Crystal  Space group  Case  Theory  Remark  Result  measured
C10H2F2O2S2  C2/c  -  rVV10  -  softest optical mode frequency at q = 0 (negative if unstable) 21.13 cm⁻¹  -
IrCr3  Pm-3n  (001) biaxial strain, ε = -1.5%  mBEEF  -  average volume per atom 11.6 Å^3/atom  unstrained IrCr3 (Pm-3n): volume = 12.71 Å³/atom (diffraction)
CsBH2F2  P1  -  DFT-LDA  -  E_form -1.80 eV per atom  -
RuLuSr2O6  P4/mmm  -  DFT (PBEsol)  not the ground state  net magnetic moment μ 0.25 Bohr magnetons per atom  -
CuSr2O2I  R-3m  -  SevenNet-l3i5 (machine-learned potential)  -  E_form -1.99 eV per atom  -
Ir3Cr  Pm-3m  +0.75% uniaxial deformation along [111]  r2SCAN meta-GGA  -  average volume per atom 13.9 Å^3/atom  -
PdCu8  I4/mmm  +2.4% uniaxial strain along [001]  r2SCAN meta-GGA  -  unit-cell parameter a 7.608 angstrom; lattice constant c 3.720 angstrom; theoretical density 9.482 g cm⁻³; average nearest-neighbor distance 2.499 angstrom; shortest Pd–neighbor distance in the first coordination shell 2.569 angstrom; maximum distance from Pd to its first-shell neighbors 2.611 angstrom  -
ordered Hf0.5Zr0.5Si2C3  Cm  (001) biaxial strain, ε = -1%  GW (G0W0 from r²SCAN)  -  theoretical band-gap energy 1.01 eV  -
FeRuSrO6  P-31c  -  r2SCAN meta-GGA  -  directionally averaged hole effective mass (harmonic mean) 3.700 m₀; largest atomic spin magnetic moment 2.493 μ_B; configurational energy (P312 ordering taken as zero) -0.508 meV per atom  -
TiMgN2  P3m1  -  r2SCAN meta-GGA  -  theoretical density 3.819 g cm⁻³; average nearest-neighbor distance 2.021 angstrom; unit-cell parameter a 3.079 angstrom; lattice constant c 5.307 angstrom; ⟨dNN⟩ (Mg site, 4-fold coordination) 2.059 angstrom  -
C3H5As3O8  Cmc21  -  DFT-LDA  -  theoretical Eg (direct) 1.825 eV  -
ordered In0.5Al0.5P0.5As0.5  Cm  -  DFT (PBEsol)  -  average volume per atom 24.0 Å^3/atom  -